Q: What does PET-MAD-S 1.6 (machine-learned potential) give for pyrite-type PdSe₂ (at a pressure of 10 GPa)?
A: The volume is 18.4 Å³ per atom.
In the lab, PdSe2 (Pbca) at ambient pressure shows a volume of 21.20 Å³/atom (diffraction).

Task: estimate the SOGGA result for PdPtSi₂ (space group P4mm).
Answer: density of states within about 0.2 eV of the Fermi level 0.186 states/eV per atom and mean Fermi velocity 7.382 10⁵ m/s

Task: estimate the PBEsol result for CrV₂MoN₄ (space group P3̄m1) ((0001) plane strained biaxially by +2%).
Answer: volume 8.9 Å³ per atom

Q: What does LDA give for tetragonal CHN (at a pressure of 2 GPa)?
A: The volume is 9.4 Å³ per atom.

Q: What does r2SCAN give for Ti₅Al (space group Cmmm) ((001) plane strained biaxially by +0.8%) (remark: doubtful: the average over energy may be far from the value at the Fermi level itself, and can even change the other way)?
A: The density of states within about 0.2 eV of the Fermi level is 1.181 states/eV per atom.

Task: estimate the PBEsol result for BaCaRuGaO6 (space group F-43m) (remark: not the ground state; without LO-TO splitting).
Answer: highest zone-center phonon frequency 790 cm⁻¹

Task: estimate the HSE06+D3 result for YCl3 (space group Pmmn).
Answer: calculated band gap 4.97 eV

Task: estimate the LDA result for Au₄Sn₂BiSb (space group Cccm) (remark: doubtful: it includes the strain energy of another functional's geometry).
Answer: formation energy 0.05 eV per atom

Q: What does r2SCAN give for HfAu₄Ag (space group C2/m) (remark: doubtful: it relaxed to a cell whose proportions differ from the given one's by over 8%)?
A: The lowest optical phonon at the zone centre (negative if imaginary) is 64.75 cm⁻¹.

Task: estimate the MACE-MPA-0+D3(BJ) (machine-learned potential) result for ordered GaSe₀.₆₂₅S₀.₃₇₅ (space group P3m1).
Answer: elastic constant C44 12.32 GPa and Poisson's ratio (Hill average) 0.259

Q: What does LDA give for AgScInAl (space group Pmmm) (uniaxial strain ε = -1.5% along [010])?
A: The density of states within about 0.2 eV of the Fermi level is 0.542 states/eV per atom and the mean Fermi velocity is 6.037 10⁵ m/s.

Q: What does PBEsol give for VMoRh₁₀ (space group Imm2)?
A: The formation energy is -0.21 eV per atom.